Formula & Space group & Case & Method & Remark & Result & expt. \\
\hline
triclinic CuZn2As2O8 & P-1 & - & r²SCAN & - & magnetic moment 0.08 μB per atom & - \\
tetragonal ordered Cd0.5Mg0.25Zn0.25Te & I-4 & Au at the Cd position (Au_Cd) (site 2 of 2), substituted fraction x = 1/8 & GGA-PBE & - & substitution energy 1.51 eV & - \\
icosahedral boron arsenide (B6As) & - & neutral B-on-As antisite (B_As), 28-atom cell, As-rich growth conditions & PET-OMat-S+D3(BJ) (machine-learned potential) & - & formation energy 2.86 eV & - \\
hexagonal TiSiC2 & P6_3mc & - & HSE & - & calculated smallest direct gap 1.895 eV & - \\
zinc-blende SiGe & F-43m & (110) surface, 9.9 Å film, hydrogen-capped & GGA-PBE & - & surface energy relative to the bulk and H2 molecules 0.230 J/m² & - \\
monoclinic Ga5N2As3 & Cm & neutral Ga monovacancy (V_Ga) (next to 4 As), cell size N_atoms = 30 & PBEsol+D3(BJ) & doubtful & net spin moment of the cell 0.441 μB; largest spin moment on one atom 0.043 μB & - \\
orthorhombic tin monoxide & Pmn2_1 & nanosheet, 1-layer & rev-vdW-DF2 & - & electron affinity 3.03 eV & SnO (P4/nmm): electron affinity 3.8 eV (printed film about 4 nm thick, UPS) \\
monoclinic Ag3Cu3AlSn & Pm & neutral Sn monovacancy (V_Sn), cell size N_atoms = 32 & GGA-PBEsol & - & density of states within about 0.4 eV of the Fermi level 0.310 states/eV per atom & - \\
MgCdZnHgTe4 & Aem2 & - & r²SCAN & - & hole mass (harmonic mean over directions) 0.225 m_e; energy of mixing from MgCdHg2Te4 and MgCdZn2Te4 in the Pmm2 structure -2.677 meV/atom & - \\
β-gallium(II) sulfide & - & - & GGA-PBE & - & calculated smallest direct gap 1.642 eV & smallest direct gap 2.83 eV (single crystal, 298 K, peak position, possibly excitonic, reflection peak) \\
monoclinic FeCo3(001) & C2/c & 8.1 Å thick & GGA-PBEsol & - & magnetic moment 1.85 μB per atom & - \\
hexagonal ordered W0.5Mo0.5Se2 & P-6m2 & neutral Se monovacancy (V_Se) (next to 3 Mo), cell size N_atoms = 24 & HSE & - & calculated widest gap near the Fermi level 0.637 eV; calculated gap between filled and empty levels 0.637 eV & W0.5Mo0.5Se2 (monolayer, P63/mmc): optical gap 1.65 eV (monolayer, 12 K, photoluminescence) \\